Computed values

crystal; space group; case; theory; calculated band gap [eV]; measured
Lu3In5; Cmmm, No. 65; -; HSE06; 0.00; -
In4Ga2AlP7; R3m, No. 160; uniaxial ε_[1-100] = +1%, ε⊥ = 0; HSE06; 1.51; -
Sc3Mn2Pd; P4/mmm, No. 123; -; PBEsol; 0.00; -
Kr (krypton); P63/mmc, No. 194; under 0.5 GPa pressure; DD-RSH-CAM; 12.24; Kr (solid, Fm-3m) at ambient pressure: band gap = 11.7 eV (from Wannier series limit, n=2 and 3 lines, optical exciton series)
SrCuSe2; Cmcm; on the lattice of SrCuS2; vdW-DF-cx; 0.00; -
L10 martensite FeNi2Ga; -; -; PBEsol+DMFT; 0.00; -
Li3VO4 (lithium orthovanadate); P2/c, No. 13; [010] axis strained uniaxially by -1%; sX-LDA; 3.74; unstrained Li3VO4 (Pmn21): optical gap = 3.87 eV (single crystal, UV-visible transmission edge)
ordered Mg0.25Zn0.75O; Pm, No. 6; uniaxial ε_[001] = +1.5%, ε⊥ = 0; HSE06@PBE; 3.06; Mg0.25Zn0.75O (alloy, wurtzite, P63mc): band gap = 3.8 eV (film, 300 K, optical absorption)
MoCrSb4; Cm, No. 8; biaxially strained by +2.4% in the (001) plane; HSE06; 0.00; -
Li4Ga2Al2Se3S5; P1, No. 1; -; r2SCAN; 3.60; -
TiNbRu2Co2; Imm2, No. 44; biaxially strained by +1.5% in the (010) plane; HSE12s; 0.00; -
ScSe3; Cmcm, No. 63; -; vdW-DF2; 0.00; -
Sn3STe5; P3m1, No. 156; -; HSE06+D3(BJ); 0.00; -
NbW2MoS8; P3m1, No. 156; -; rev-vdW-DF2; 0.00; -
W3MoCu2Al10; P4/mmm, No. 123; (001)-plane biaxial strain: +1%, cell clamped out of plane; TM; 0.00; -
MgAg2ZrSe4; I-4, No. 82; (001)-plane biaxial strain: +3.6%, cell clamped out of plane; AM05; 1.61; -
Zr4O2SbS; P-6m2, No. 187; in the Zr4C2SbS lattice; PBEsol; 0.00; -
Mn2B3; P63/mmc, No. 194; -; PBEsol+DMFT; 0.00; -
tetradymite-type Sb2SeTe2; -; +1.8% shear deformation between [1-100] and [0001]; HSE06+D3; 0.27; unstrained Sb2SeTe2 (R-3m): band gap = 0.34 eV (296 K, optical transmission)
CTe2 (carbon ditelluride); Pbcn, No. 60; biaxially strained by +0.8% in the (001) plane; HSE06+D3; 1.66; -
Pb2CdCl6; P-31m, No. 162; -; HSE06; 4.06; -
MgCd3Hg2Te6; C2, No. 5; -; r2SCAN; 0.87; -
YAu4Ga; Cmmm, No. 65; -; HSE06; 0.00; -
YNb2Al4; I4/mmm, No. 139; -; HSEsol; 0.00; -